Computed values

monoclinic barium selenite (BaSeO3) in P21/m, monoclinic was studied in an estimate of Ce³⁺'s light (r2SCAN+U ΔSCF and a learned potential's force constants), where its predicted Stokes shift ΔS of the Ce³⁺ activator equals 0.40 eV and its predicted full width at half maximum of each of the two Ce³⁺ emission sub-bands at 300 K equals 249 meV.
Sr3Ga3Ge2SbO14 in P321 was studied in an estimate of Ce³⁺'s light (PBEsol ΔSCF and a learned potential's force constants), where its predicted Stokes shift ΔS of the Ce³⁺ activator equals 0.51 eV and its predicted full width at half maximum of each of the two Ce³⁺ emission sub-bands at 300 K equals 298 meV.
monoclinic HfCa3Si2O9 in P21/c, monoclinic was studied in an estimate of Ce³⁺'s light (PBEsol ΔSCF and a learned potential's force constants), where its predicted Stokes shift ΔS of the Ce³⁺ activator equals 0.20 eV and its predicted full width at half maximum of each of the two Ce³⁺ emission sub-bands at 300 K equals 182 meV.
Within an estimate of Ce³⁺'s light (PBEsol ΔSCF and a learned potential's force constants), monoclinic lanthanum oxysulfate (La2O2(SO4)) in C2/c, monoclinic is found to have a predicted Stokes shift ΔS of the Ce³⁺ activator of 0.14 eV and a predicted full width at half maximum of each of the two Ce³⁺ emission sub-bands at 300 K of 156 meV.